Formula, Symmetry, Case, measured, Method, Result
Hf₂Sn₃O₁₀, "C2/m, #12", -, -, DFT (r2SCAN), density 7.92 g/cm³; energy above competing phases 75 meV/atom; cohesive energy 5.96 eV/atom
LuTaO4, P4/nbm, -, -, DFT (PBE), net moment 0.00 μB/atom
Sc2Co2Pb, P4/mbm, no spin, -, DFT (r2SCAN), energy of formation -0.12 eV/atom
orthorhombic CaMnO₃, -, -, band gap = 1.55 eV (onset of optical conductivity), r2SCAN+U+rVV10, calculated band gap 1.30 eV